Computed values

We ran r2SCANh on AlSbTe (space group Ima2) and found that its V/N is 43.0 Å^3/atom. We ran r2SCAN+rVV10 on Lu₂C (space group R3̄m) and found that its formation energy from the elements is -0.50 eV atom⁻¹. When Pa₂NiAsP (space group P6₃/mmc) is calculated with r2SCAN, the calculated band gap is 0.00 eV. As measured, WO3 (P21/c) has a volume of 13.22 Å³/atom (diffraction). When tungsten trioxide (space group Pnma) is calculated with r2SCAN+rVV10, the V/N is 12.2 Å^3/atom. We ran r2SCAN+rVV10 on BaAlPH2 (space group Pnma) and found that its magnetic moment per atom is 0.00 μB/atom. We ran r2SCAN on ScPtSi (space group P6̄2m) and found that its V/N is 16.2 Å^3/atom. When TlLuMg₃S₅ (space group P2/m) is calculated with r2SCAN+rVV10, the magnetic moment per atom is 0.00 μB/atom. When CrRe₃B₂ (space group Cmcm) is calculated with r2SCAN, the magnetic moment per atom is 0.00 μB/atom. When CuFeCr4Se8 (space group F-43m) is calculated with r2SCAN, the density is 5.58 g/cc, the energy relative to competing phases is -13 meV atom⁻¹ and the crystal binding energy relative to isolated atoms is 3.78 eV atom⁻¹. When KIr₂As₂ (space group I4/mmm) is calculated with r2SCAN, the V/N is 21.7 Å^3/atom. We ran r2SCAN on Cs₃BP₂ (space group C2/c) and found that its magnetic moment per atom is 0.00 μB/atom. We ran HSE06 on TaSiCl₈ (space group Pm) and found that its calculated direct gap Eg^dir is 2.30 eV.